Computed values

At the PW91 level, rhombohedral BaTiO3 shows a calculated Eg of 2.47 eV. When BaTiO3 (perovskite, P4mm) is measured, the band gap is 3.3 eV (approximate). At the PBEsol level, orthorhombic MgGaAlO4 in Imma (-1.6% [100] uniaxial strain) shows a calculated Eg of 3.99 eV. According to GLLB-SC, trigonal Pd3P2S8 in P-3m1 (+3% [1-100] uniaxial strain) has a calculated Eg of 2.47 eV. Experiment gives unstrained Pd3P2S8 (trigonal, P-3m1) an optical gap of 2.2 eV (approximate). According to PBE0+D3(BJ)-ATM, xenotime-type LuPO4 has a calculated Eg of 8.46 eV. In experiments on it, the optical gap is 8.6 eV (host exciton creation energy). According to PBE, a sheet of ScSbSe2Te (+0.5% biaxial strain in its plane) has a calculated Eg of 1.10 eV. According to HSE06@PBE, trigonal CO2 in P3121 has a calculated Eg of 8.56 eV. At the HSE06 level, rock-salt NaCl in Fm-3m shows a calculated Eg of 6.57 eV. When NaCl (Fm-3m) is measured, the band gap is 8.5 eV (NaCl structure, approximate value). According to PBE0, rhombohedral ordered GaP0.8As0.2 in R3m has a calculated Eg of 2.69 eV. Experimentally, GaP0.8As0.2 (alloy, F-43m) has a band gap of 2.2 eV (300 K).